Simulation summary

According to MACE-MPA-0+D3(BJ) (machine-learned potential), double perovskite Ca₂ScSbO₆ has a volume of 12 Å³/atom. At the vdW-DF2 level, Cs8AgAuBr6 in Immm shows a volume of 50 Å³/atom. According to PBEsol, Pt₃Cu₄ in R3m has a volume of 13 Å³/atom. According to PBEsol, Ba3NiRu2Ir3Sb2As4 in P1 has a volume of 22 Å³/atom. According to LDA, powellite (CaMoO₄) has a volume of 12 Å³/atom. In experiments on it, the volume is 12.98 Å³/atom (diffraction). At the PET-MAD-S 1.6 (machine-learned potential) level, VTa₂NbC₄ in R3m shows a volume of 11 Å³/atom. According to PBEsol, ordered AgGaSe₀.₇₅S₁.₂₅ in P1 has a volume of 22 Å³/atom. At the LDA level, CaRu₂BSnSi in P4mm shows a volume of 16 Å³/atom. According to LDA, TiCu₅ in F4̄3m has a volume of 12 Å³/atom. At the PBEsol level, Rh₄NiIn₅ in P4/mmm shows a volume of 16 Å³/atom. At the vdW-DF2 level, Al7P4Sb3 in R3 shows a volume of 26 Å³/atom. According to PET-OMat-S (machine-learned potential), Ti₄VGa₃ in I4/mcm has a volume of 16 Å³/atom. According to rVV10, In₂ZrI₆ in R3̄ has a volume of 41 Å³/atom. At the HSE06 level, BeCd2SeTe2 in Imm2 shows a volume of 28 Å³/atom. At the PBEsol level, Co₂Ni₇ in P3̄1m shows a volume of 10 Å³/atom. According to PBEsol, Ba₂SrFe₂PbO₉ in P3̄m1 has a volume of 13 Å³/atom. At the r2SCAN level, Au₆In₂Sn in C2/m shows a volume of 20 Å³/atom. At the HSE06 level, KCrO₂ in P6₃/mmc (remark: not the ground state) shows a volume of 12 Å³/atom. In experiments on KCrO2 (R-3m), the volume is 11.97 Å³/atom (diffraction). According to r2SCAN, CaO2 in Pna21 has a volume of 13 Å³/atom. According to r2SCAN, YCuO3 in Pnma has a volume of 11 Å³/atom. At the PET-OMAD-S (machine-learned potential) level, Ga₅N₂As₂Sb in Cm shows a volume of 18 Å³/atom. At the PBEsol level, Ru3Ni in P-6m2 shows a volume of 13 Å³/atom. According to PET-OMat-S (machine-learned potential), LiCNS in Pnma has a volume of 16 Å³/atom. According to r2SCAN, Cr₄BC in Fdd2 has a volume of 9 Å³/atom.